[MVS] wurtzite AlN (space group P63mc): calculated energy gap = 5.24 eV [measured: band gap = 6.2 eV (wurtzite, 300 K, direct)]
[r²SCAN] Hf4RhAg (space group P4/mmm): calculated energy gap = 0.00 eV
[r²SCAN] BSi2Bi (space group I-42d, no. 122): calculated energy gap = 0.00 eV
[HSE] LuHfGe4 (space group Pm, no. 6): calculated energy gap = 0.00 eV
[vdW-DF3-opt1] Zr3C2As (space group P63/mmc, no. 194): calculated energy gap = 0.00 eV
[GGA-PBEsol] Mo2Ru4AgAl (space group R-3m, no. 166), -3.6% uniaxial strain along [0001]: calculated energy gap = 0.00 eV
[HSE] FrTlI2 (space group R-3m, no. 166): calculated energy gap = 3.74 eV
[AM05] CdHgSTe (space group Pmm2, no. 25), -0.8% biaxial strain in the (001) plane: calculated energy gap = 0.00 eV
[LDA (VWN)] CoPd5 (space group P-62m), +2.25% biaxial strain in the (10-10) plane: calculated energy gap = 0.00 eV
[TASK] LuInNb2O8 (space group Cm, no. 8): calculated energy gap = 4.34 eV
[MS1] BeCu2SnTe4 (space group I-42m, no. 121): calculated energy gap = 0.00 eV
[PBE0] CdTl4P4S (space group R3m, no. 160), on the lattice of CdIn4P4S: calculated energy gap = 0.66 eV
[GGA-PBEsol] CdZnTe2 (space group Pmn21, no. 31): calculated energy gap = 0.84 eV
[r2SCAN+rVV10] Cd2Hg5Te7 (space group R3m, no. 160): calculated energy gap = 0.00 eV
[GW (G0W0@r2SCAN)] chalcostibite CuSbS2 (space group Pnma): calculated energy gap = 1.14 eV [measured: band gap = 1.5 eV]
[HISS] InGa4As3Sb2 (space group R3m, no. 160) (remark: doubtful): calculated energy gap = 0.38 eV
[GGA-PBEsol] ZrNbNiSi3 (space group Amm2, no. 38): calculated energy gap = 0.00 eV
[LDA] TiCoCuAl (space group Pmmm, no. 47): calculated energy gap = 0.00 eV
[HSEsol] TiRh2Li (space group P4/mmm, no. 123): calculated energy gap = 0.00 eV
[BEEF-vdW] TaZrVN3 (space group P-6), on the lattice of TaNbVN3: calculated energy gap = 0.00 eV
[LDA] TeSe2 (space group P41212): calculated energy gap = 0.52 eV
[DD-r2SCANH] K2CdBr2Cl2 (space group C2/m, no. 12): calculated energy gap = 6.38 eV
[SG4] Zr2P2O (space group C2/m, no. 12), -2% biaxial strain in the (100) plane: calculated energy gap = 0.00 eV
[HSE] Cu3In4 (space group R-3m, no. 166): calculated energy gap = 0.00 eV
[HSEsol] PdSi2 (space group I4/mcm, no. 140): calculated energy gap = 0.00 eV
[r²SCAN] SrNa6F8 (space group R-3, no. 148), on the lattice of SrAg6F8: calculated energy gap = 6.02 eV
[r²SCAN] Hf2Mn3Ir (space group R-3m), -2% biaxial strain in the (11-20) plane (remark: not the ground state): calculated energy gap = 0.00 eV
[evGW0@r2SCAN] Mg5NiO6 (space group C2/m): calculated energy gap = 6.21 eV
[HSE] Ag2Ga2TeS3 (space group C2, no. 5): calculated energy gap = 1.91 eV
[HSE] AlPS4 (space group I-4, no. 82), -1% biaxial strain in the (001) plane: calculated energy gap = 3.52 eV
[evGW@r2SCAN] wurtzite InAs (space group P63mc): calculated energy gap = 0.31 eV [measured: InAs (wurtzite, P63mc): band gap = 0.48 eV (nanostructure, 10 K, polarized photocurrent spectroscopy)]
[mTASK] BaZnOSe (space group P3m1): calculated energy gap = 3.57 eV